Computed values

GGA-PBEsol run on wurtzite magnesium monoxide (space group P6_3mc) (remark: without LO-TO splitting) finished: highest zone-center phonon = 521 cm⁻¹; vs measured: MgO (rocksalt, Fm-3m): highest zone-centre phonon 396 cm⁻¹ (single crystal, 300 K, infrared spectroscopic ellipsometry)
r²SCAN run on ordered Sn0.6Si0.4 (space group I4_1/amd) finished: density of states within about 0.2 eV of the Fermi level = 0.050 states/eV per atom
r²SCAN run on CoFeO3 (space group R3c) finished: magnetic moment = 0.4 μB per atom
Hartree-Fock run on dipotassium diselenide (KSe) (space group P6_3/mmc) finished: lowest optical phonon at the zone centre (negative if imaginary) = 34.87 cm⁻¹